Calculated properties

Formula; Space group; System; Method; Remark; Result; experiment
Ni₆GeAs; P4/mmm, No. 123; -; PET-OMat-S (machine-learned potential); -; formation energy -0.22 eV per atom; -
FeCuN; P4/nmm, No. 129; at a pressure of 8 GPa; HSE06; without LO-TO splitting; highest zone-center phonon 575 cm⁻¹; -
chalcopyrite CuInSe2; I-42d; +0.8% biaxial strain in the (110) plane; HSE06; -; volume 25.1 Å³ per atom; unstrained CuInSe2 (I-42d): volume = 24.29 Å³/atom (diffraction)
Ti₃C; R3̄c, No. 167; -; PBEsol; -; density of states within about 0.2 eV of the Fermi level 0.814 states/eV per atom; -
BaPtZnIn; R3m, No. 160; +1.5% [0001] uniaxial strain, lateral dimensions fixed; r2SCAN; -; "density of states within about 0.2 eV of the Fermi level 0.409 states/eV per atom; mean Fermi velocity 5.405 10⁵ m/s; energy relative to the unstrained cell 1.242 meV/atom; uniaxial stress, positive in tension 1.044 GPa"; -
CsTlTiCl₅Br; Imm2, No. 44; -; r2SCAN+SOC; -; formation energy -1.82 eV per atom; -
Ag3SbS2Se2; C2; -; PBEsol; -; bulk modulus 39 GPa; -
MgHf₃P₄; Pm3̄m, No. 221; -; HISS; -; density of states within about 0.2 eV of the Fermi level 0.219 states/eV per atom; -
Ba₂NiLi; R3m, No. 160; -; vdW-DF-C09; without LO-TO splitting; highest zone-center phonon 371 cm⁻¹; -
Sc₂GeS; R3̄m, No. 166; -; TPSS; -; "density of states within about 0.2 eV of the Fermi level 0.284 states/eV per atom; mean Fermi velocity 4.595 10⁵ m/s"; -
IrGeSe₄; P1̄, No. 2; -; rVV10; -; volume 22.8 Å³ per atom; -
Mg₂PN₃; Cmc2₁, No. 36; (100) biaxial strain, ε_∥ = +2%, ε_⊥ = 0; r2SCAN; -; "energy relative to the unstrained cell 9.595 meV/atom; mean in-plane stress, positive in tension 6.867 GPa"; -
Mn₂CdZnO₄; I4̄2m, No. 121; same cell size and shape as Mg₂CdZnO₄; r2SCAN; -; lowest optical phonon at the zone centre (negative if imaginary) 73.76 cm⁻¹; -
Ge3Si; P-4m2; at 4 GPa; HSE06; -; calculated band gap 1.02 eV; -
Mo₂AlRh; Pmm2, No. 25; -; r2SCAN; -; volume 14.8 Å³ per atom; -
BeCdZn2Te4; R3m; -; PBEsol; -; calculated band gap 1.09 eV; -
Sn₃Si₂Ge; Imm2, No. 44; under biaxial strain of -0.5% in the (001) plane; HSE06; -; lowest optical phonon at the zone centre (negative if imaginary) 65.21 cm⁻¹; -
CdI2-type vanadium diiodide; -; +1.5% strain applied along the [11̄00] axis; HSE06+D3; -; magnetic moment 1.00 μB per atom; -
SrCaYAgSe₄; P2/m, No. 10; under biaxial strain of -1.6% in the (001) plane; PBEsol; -; volume 24.9 Å³ per atom; -
Ga3PAsN; Imm2; -; PET-OMAD-S (machine-learned potential); -; bulk modulus 94 GPa; -
MoSiGe; P3₂12, No. 153; (0001) biaxial strain, ε_∥ = +1.5%, ε_⊥ = 0; PET-MAD-S 1.6 (machine-learned potential); -; "energy relative to the unstrained cell 7.195 meV/atom; mean in-plane stress, positive in tension 5.226 GPa"; -
Cs3SO4H; P-43m; -; HSE06; -; formation energy -1.51 eV per atom; -
SnGeSi₂O₈; Cmm2, No. 35; -; PET-MAD-S 1.6 (machine-learned potential); without LO-TO splitting; highest zone-center phonon 891 cm⁻¹; -
AuCu2SbS4; I-42m; -; PBEsol; -; formation energy -0.15 eV per atom; -
Ba2SrBr6; P-62m; -; r2SCAN; -; "lattice constant a 8.495 Å; lattice constant c 4.706 Å; density 4.752 g/cm³; mean distance to the nearest neighbour 3.281 Å"; -
Mg₂Si (magnesium silicide); P4/nmm, No. 129; -; vdW-DF2; -; calculated band gap 0.00 eV; Mg2Si (antifluorite, Fm-3m): band gap = 0.77 eV (0 K, indirect)
ferroelectric LiTaO3; R3c; at 10 GPa; HSE06+BSE; -; "binding energy of the lowest direct exciton 0.552 eV; energy of the lowest bright exciton 5.269 eV; refractive index at 589 nm with excitons 2.291"; LiTaO3 (trigonal, R3c) at ambient pressure: refractive index = 2.176 (at 633 nm)
RaGa2H6; R3m; -; PET-MAD-S 1.6 (machine-learned potential); without LO-TO splitting; highest zone-center phonon 1863 cm⁻¹; -
Rb2CsKAg4Se4; C2/m; -; HSE06; -; formation energy -0.79 eV per atom; -
La2Ru2SiGe; Imma; -; vdW-DF3-opt2; -; volume 21.4 Å³ per atom; -
Ru₂RhCo; P2/m, No. 10; -; SevenNet-l3i5 (machine-learned potential); -; "shear modulus (Hill average) 82.33 GPa; Young's modulus (Hill average) 221.9 GPa; Poisson's ratio (Hill average) 0.348; longitudinal speed of sound in a polycrystal 5.568 km/s; transverse speed of sound in a polycrystal 2.691 km/s; elastic Debye temperature 380.2 K"; -
W2MoRu; Fm-3m; -; r2SCAN+rVV10+SOC; -; volume 15.2 Å³ per atom; -